Simulation summary

r2SCAN run on Ba4InSbO8 (Cmmm) finished: volume = 16.6 Å³ per atom
r2SCAN run on Mg3HfIr4 (P4/mmm) finished: volume = 15.3 Å³ per atom
r2SCAN+rVV10 run on Sr2Ca3Bi4 (P21/c) finished: volume = 33.6 Å³ per atom
r2SCAN+rVV10 run on Ca4As2S (I-42d) finished: volume = 24.2 Å³ per atom
r2SCAN+rVV10 run on CdInSbS (R3m) finished: volume = 30.0 Å³ per atom
r2SCAN run on Ru3GaGe2 (P-3m1) finished: volume = 13.5 Å³ per atom
r2SCAN run on Sr2PtGa (Amm2) finished: volume = 29.0 Å³ per atom
PBEsol run on NaZn4Sb3 (P63/mmc) finished: volume = 24.1 Å³ per atom [experimental value: volume 24.94 Å³/atom (295 K, diffraction)]
HSE06 run on La3RhO6 (P21/c) finished: volume = 14.1 Å³ per atom
r2SCAN+rVV10 run on Mo2SBr2 (Cmcm) finished: volume = 23.0 Å³ per atom
r2SCAN run on KZnP (P4/nmm) finished: volume = 22.3 Å³ per atom [experimental value: KZnP (P63/mmc): volume 24.48 Å³/atom (diffraction)]
r2SCAN run on Sc3Pd2In3 (P-62m) finished: volume = 20.3 Å³ per atom
r2SCAN+rVV10 run on YCuW2O8 (P2/c) finished: volume = 11.9 Å³ per atom [experimental value: volume 12.21 Å³/atom (diffraction)]
r2SCAN run on Sc8ZrN6 (R-3) finished: volume = 14.2 Å³ per atom
r2SCAN+U run on Cu3(PO4)2 (cupric phosphate) (P-1) finished: volume = 10.8 Å³ per atom [experimental value: volume 10.82 Å³/atom (diffraction)]
PBE0 run on B2 calcia finished: volume = 12.3 Å³ per atom [experimental value: CaO (Fm-3m): volume 13.92 Å³/atom (298 K, diffraction)]